{"formula": "Ta3P5", "sg": "Cmcm", "xc": "TM", "mean density of states in a window of roughly ±0.4 eV centred on E_F [states/eV per atom]": 0.538}
{"formula": "Y6Ru4AgAu", "sg": "I4/mmm", "xc": "r²SCAN", "mean density of states in a window of roughly ±0.4 eV centred on E_F [states/eV per atom]": 0.482, "ω_max(Γ) of the simulation cell [1/cm]": 212.5, "energy of mixing ΔE_mix (reference states: Y3Ru2Au and Y3Ru2Ag, both in space group P4/mmm) [meV per atom]": -0.465}
{"formula": "PdSe5", "sg": "P2/m", "xc": "HSE06", "mean density of states in a window of roughly ±0.4 eV centred on E_F [states/eV per atom]": 0.224, "ω_max(Γ) of the simulation cell [1/cm]": 246.8}
{"formula": "Sc6CoNi3Zn2", "sg": "I4mm", "case": "(001) plane strained biaxially by +1.6%", "xc": "r²SCAN", "mean density of states in a window of roughly ±0.4 eV centred on E_F [states/eV per atom]": 0.645, "strain-induced change in total energy [meV per atom]": 4.950, "mean in-plane stress σ_∥ (positive = tensile) [GPa]": 2.970}
{"formula": "Hf4In", "sg": "Immm", "xc": "TPSS", "mean density of states in a window of roughly ±0.4 eV centred on E_F [states/eV per atom]": 1.024}
{"formula": "Ba2MgAgAu4Zn4", "sg": "C2/m", "xc": "vdW-DF2", "mean density of states in a window of roughly ±0.4 eV centred on E_F [states/eV per atom]": 0.424}
{"formula": "niobium trialuminide", "sg": "R-3m", "xc": "BEEF-vdW", "mean density of states in a window of roughly ±0.4 eV centred on E_F [states/eV per atom]": 0.553}
{"formula": "Y2Pt2Cd", "sg": "C2/m", "xc": "PBEsol", "mean density of states in a window of roughly ±0.4 eV centred on E_F [states/eV per atom]": 0.593, "ω_max(Γ) of the simulation cell [1/cm]": 196.1}
{"formula": "AlInGaBSb4", "sg": "Pm", "xc": "PBEsol", "mean density of states in a window of roughly ±0.4 eV centred on E_F [states/eV per atom]": 0.078, "ω_max(Γ) of the simulation cell [1/cm]": 501.1}
{"formula": "BaSrZnCd3Al2Si2", "sg": "P1", "xc": "r²SCAN+D3(BJ)", "mean density of states in a window of roughly ±0.4 eV centred on E_F [states/eV per atom]": 0.256, "energy of mixing ΔE_mix (reference states: Sr2ZnCd3Al2Si2 and Ba2ZnCd3Al2Si2, both in space group C2) [meV per atom]": 4.666}
{"formula": "Hf2Zr3VN6", "sg": "P-62m", "xc": "HSEsol", "mean density of states in a window of roughly ±0.4 eV centred on E_F [states/eV per atom]": 0.211, "electron spin polarization in an energy window around E_F [%]": 4.83, "maximum local spin moment [Bohr magnetons]": 1.495}
{"formula": "Nb2Mo3", "sg": "Fmmm", "xc": "PBEsol", "remark": "doubtful: it relaxed to a cell whose proportions differ from the given one's by over 8%", "mean density of states in a window of roughly ±0.4 eV centred on E_F [states/eV per atom]": 0.552, "ω_max(Γ) of the simulation cell [1/cm]": 255.7}
{"formula": "InBiO2", "sg": "C2/m", "xc": "PBEsol", "mean density of states in a window of roughly ±0.4 eV centred on E_F [states/eV per atom]": 0.148, "ω_max(Γ) of the simulation cell [1/cm]": 511.7}
{"formula": "TaV", "sg": "P4/nmm", "case": "periodic 2/2 multilayer", "xc": "LDA+SOC", "mean density of states in a window of roughly ±0.4 eV centred on E_F [states/eV per atom]": 1.451}
{"formula": "NaAg5Po2F2", "sg": "I4/mmm", "xc": "HLE17", "mean density of states in a window of roughly ±0.4 eV centred on E_F [states/eV per atom]": 0.086}
{"formula": "MgLaAgSi2", "sg": "F222", "xc": "OFR2", "mean density of states in a window of roughly ±0.4 eV centred on E_F [states/eV per atom]": 0.384}
{"formula": "WNbTe4", "sg": "Amm2", "xc": "r²SCAN", "mean density of states in a window of roughly ±0.4 eV centred on E_F [states/eV per atom]": 0.463}
{"formula": "TiMo2Ga9", "sg": "Fmmm", "xc": "HSE06", "mean density of states in a window of roughly ±0.4 eV centred on E_F [states/eV per atom]": 0.289}
{"formula": "Ba3Sn2S7", "sg": "I4/mmm", "xc": "revTPSS", "mean density of states in a window of roughly ±0.4 eV centred on E_F [states/eV per atom]": 0.339}
{"formula": "gamma′-trinickel aluminide", "sg": "Pm-3m", "experimental value": "ordered moment 0.075 μB (cubic Cu3Au type (L1_2), for Ni, magnetisation)", "xc": "LDA", "mean density of states in a window of roughly ±0.4 eV centred on E_F [states/eV per atom]": 1.054, "electron spin polarization in an energy window around E_F [%]": -17.10, "maximum local spin moment [Bohr magnetons]": 0.159}
{"formula": "Y4Ti4Sn3Ge", "sg": "I4mm", "xc": "LDA", "mean density of states in a window of roughly ±0.4 eV centred on E_F [states/eV per atom]": 1.150, "maximum local spin moment [Bohr magnetons]": 0.000}
{"formula": "Ga2AlN2As", "sg": "P3m1", "case": "at a pressure of 6 GPa", "xc": "r²SCAN", "mean density of states in a window of roughly ±0.4 eV centred on E_F [states/eV per atom]": 0.107}
{"formula": "Co2AlSi", "sg": "P4/mmm", "xc": "LDA (VWN)", "mean density of states in a window of roughly ±0.4 eV centred on E_F [states/eV per atom]": 0.579, "electron spin polarization in an energy window around E_F [%]": 2.92, "maximum local spin moment [Bohr magnetons]": 0.507}
{"formula": "LaHgHfP3", "sg": "P21/m", "xc": "r²SCAN", "mean density of states in a window of roughly ±0.4 eV centred on E_F [states/eV per atom]": 0.181}
{"formula": "Cu3Al", "sg": "P4/mmm", "xc": "HSE06", "mean density of states in a window of roughly ±0.4 eV centred on E_F [states/eV per atom]": 0.225}
{"formula": "NiMn", "sg": "Pmmn", "xc": "r²SCAN+rVV10", "mean density of states in a window of roughly ±0.4 eV centred on E_F [states/eV per atom]": 1.389}
{"formula": "HfZrTa2Se8", "sg": "C2/m", "xc": "vdW-DF-cx", "mean density of states in a window of roughly ±0.4 eV centred on E_F [states/eV per atom]": 0.378}
{"formula": "Pd6CuAu2Zn3", "sg": "Cmmm", "xc": "vdW-DF3-opt1", "mean density of states in a window of roughly ±0.4 eV centred on E_F [states/eV per atom]": 0.290, "energy of mixing ΔE_mix (reference states: Pd2AuZn and Pd2CuZn, both in space group P4/mmm) [meV per atom]": 14.59}
{"formula": "Ni6Ga4AlIn", "sg": "I4/mmm", "xc": "PBEsol", "mean density of states in a window of roughly ±0.4 eV centred on E_F [states/eV per atom]": 0.439, "polycrystalline shear modulus in the Voigt-Reuss-Hill approximation [GPa]": 58.25, "modulus of elasticity (Hill average) [GPa]": 156.6, "ω_max(Γ) of the simulation cell [1/cm]": 267.4, "energy of mixing ΔE_mix (reference states: Ni3Ga2Al and Ni3Ga2In, both in space group P4/mmm) [meV per atom]": 22.67, "Poisson's ratio (Voigt–Reuss–Hill average)": 0.344}
{"formula": "Hf3SnSe8", "sg": "P-3m1", "xc": "HLE17", "mean density of states in a window of roughly ±0.4 eV centred on E_F [states/eV per atom]": 0.206}
{"formula": "tetragonal manganese mononitride", "case": "(001) plane strained biaxially by +0.8%", "experimental value": "unstrained MnN (θ, tetragonally distorted rocksalt, I4/mmm): ordered moment 3.3 μB (for Mn, 298 K, neutron powder diffraction)", "xc": "PBEsol", "mean density of states in a window of roughly ±0.4 eV centred on E_F [states/eV per atom]": 0.517, "ω_max(Γ) of the simulation cell [1/cm]": 527.0, "maximum local spin moment [Bohr magnetons]": 2.795, "strain-induced change in total energy [meV per atom]": 1.797, "mean in-plane stress σ_∥ (positive = tensile) [GPa]": 3.935}
{"formula": "PdNiSn4", "sg": "P4/mmm", "xc": "HSE06", "mean density of states in a window of roughly ±0.4 eV centred on E_F [states/eV per atom]": 0.315}